{"formula": "SnGe4Se3Te2", "sg": "R3m, No. 160", "xc": "r2SCANh", "remark": "doubtful", "calculated band gap [eV]": 0.63}
{"formula": "1T-hafnium(IV) selenide", "sg": "P-3m1, No. 164", "xc": "GW (G0W0@LDA)", "calculated band gap [eV]": 0.72, "experiment": "band gap 1.13 eV (CdI2 type, indirect, optical absorption)"}
{"formula": "tungsten rhenium sulfide WReS4", "case": "2D form, +1% uniaxial strain along a shortest lattice vector", "xc": "r²SCAN", "calculated band gap [eV]": 0.00}
{"formula": "dibismuth triselenide", "case": "2D form", "xc": "LDA", "calculated band gap [eV]": 0.78}
{"formula": "zinc(II) sulfate", "sg": "F-43m, No. 216", "case": "at 6 GPa", "xc": "GLLB-SC", "calculated band gap [eV]": 8.90}
{"formula": "SnGe2N4", "sg": "P2_1/m, No. 11", "case": "-1% biaxial strain in the (100) plane", "xc": "PBE0@PBE", "calculated band gap [eV]": 3.31}
{"formula": "Pt3S4Se2", "sg": "P-3m1, No. 164", "case": "on the lattice of Ge3S4Se2", "xc": "r²SCAN", "calculated band gap [eV]": 0.98}
{"formula": "ZrSeTe", "case": "2D form, +2% uniaxial strain in its plane, at right angles to a shortest lattice vector", "xc": "PBEsol", "calculated band gap [eV]": 0.00}
{"formula": "titanium disulphide", "sg": "P-3m1, No. 164", "case": "on the lattice of SnS2", "xc": "r2SCAN+rVV10", "calculated band gap [eV]": 0.54, "experiment": "TiS2 (P-3m1): band gap 0.3 eV (give or take 0.1, an indirect gap, at an unstated temperature, by angle-resolved photoemission, on a nearly stoichiometric sample)"}
{"formula": "orthorhombic lead hafnium oxide", "sg": "Pbam, No. 55", "case": "+1% uniaxial strain along [010], other dimensions held", "xc": "HSE06@PBE", "calculated band gap [eV]": 3.75, "experiment": "unstrained PbHfO3 (perovskite, Pbam): band gap 3.4 eV (optical measurement)"}
{"formula": "AlBNP", "sg": "P3m1, No. 156", "case": "at 5 GPa", "xc": "RPBE+D3", "calculated band gap [eV]": 1.35}
{"formula": "B4AlNP4", "sg": "R3m, No. 160", "xc": "HSE06", "calculated band gap [eV]": 1.87}